Computed values

- ordered Ba0.75Ca0.25Te (P4/mmm): DFT (PBEsol) lowest optical phonon at the zone centre (negative if imaginary) 29.14 cm⁻¹, mean electronic relative permittivity 6.436, long-wavelength refractive index (mean over directions) 2.537
- Sn7C (Pm): SCAN (remark: doubtful: it includes the strain energy of another functional's geometry) formation energy 0.42 eV per atom
- Cd6S3SeTe2 (C2/m): PET-OMat-S (machine-learned potential) volume 24.0 Å³ per atom
- B3As2Sb (P3m1): DFT (LDA) volume 14.6 Å³ per atom
- MgSiO3 (magnesium metasilicate) (R32): PET-OMat-S (machine-learned potential) (remark: without LO-TO splitting) highest zone-center phonon 803 cm⁻¹; vs experimental value: MgSiO3 (R-3): highest zone-centre phonon = 802 cm⁻¹ (powder, 293 K, Raman spectroscopy)
- LaPdInGa2 (F222): HISS volume 21.0 Å³ per atom
- ordered In0.5Al0.5P0.25As0.75 (P-4m2), +1% biaxial strain in the (110) plane: HSE12 volume 25.0 Å³ per atom
- ordered Sn0.5Ge0.25Si0.25 (R3m), +3% biaxial strain in the (0001) plane: TPSS calculated band gap 0.00 eV
- kesterite silver zinc tin sulfide: WC calculated band gap 0.46 eV
- Ca4TaNbP6 (C2): optB88-vdW density of states within about 0.4 eV of the Fermi level 0.164 states/eV per atom
- BaPdGa (P4/nmm): MACE-MPA-0 (machine-learned potential) formation energy -0.61 eV per atom
- NaLiO (Cmmm): MACE-MPA-0+D3(BJ) (machine-learned potential) highest zone-centre vibration of the computed cell 616.0 cm⁻¹